Calculated properties

When AlAs (F-43m) is measured, the volume is 22.67 Å³/atom (diffraction). When zinc-blende aluminium arsenide is calculated with r2SCAN+D3(BJ), the cell volume per atom is 22.6 Å³/atom.

We ran r2SCAN+D3(BJ) on S3 Se3 Sn2 Ti1 (space group P3m1) (pressure: 2 GPa) (remark: without LO-TO splitting) and found that its top zone-centre optical mode is 361 cm⁻¹.

When As1 Ga3 Sb2 (space group P3m1) (pressure: 2 GPa) is calculated with r2SCAN, the average DOS within approximately ±0.2 eV of the Fermi level is 0.018 states/eV per atom.

We ran TPSS on TiNbGa2As2 (space group P4mm) and found that its cell volume per atom is 16.9 Å³/atom.

We ran LDA on ordered Sc$_{1.5}$Ga$_{0.5}$YN$_3$ (space group P$\bar{6}$m2) (remark: doubtful: it includes the strain energy of another functional's geometry) and found that its E$_{form}$ is -1.70 eV atom⁻¹.

As measured, MgSnO3 (phase not stated) has an optical gap of 3.38 eV (film, direct allowed, spray-deposited from 1:1 Mg:Sn solution, annealed at 500 C, Tauc plot). We ran HSE06 on magnesium metastannate (space group Cmcm) and found that its theoretical bandgap energy is 3.85 eV.

When Cu2CdSiS2Te2 (space group C2) (+2% uniaxial strain along [001]) is calculated with r2SCAN, the cell volume per atom is 23.3 Å³/atom.

We ran vdW-DF-cx on In2SrF4 (space group I4/mmm) and found that its E$_{form}$ is -2.84 eV atom⁻¹.

When In2NAs (space group P3m1) is calculated with PBEsol, the average DOS within approximately ±0.2 eV of the Fermi level is 0.181 states/eV per atom and the average band velocity magnitude at E$_F$ is 3.977 10⁵ m/s.

We ran HSE06 on Cu1 Y1 Zr1 (space group P4/nmm) and found that its cell volume per atom is 22.9 Å³/atom.

When Ir4 La1 Y1 (space group F$\bar{4}$3m) is calculated with PBEsol, the min. optical phonon freq. at Γ (imag. as negative) is 55.00 cm⁻¹.

When Cs2 P2 Sn1 (space group Ibam) is calculated with LDA, the theoretical minimum vertical band gap is 1.544 eV.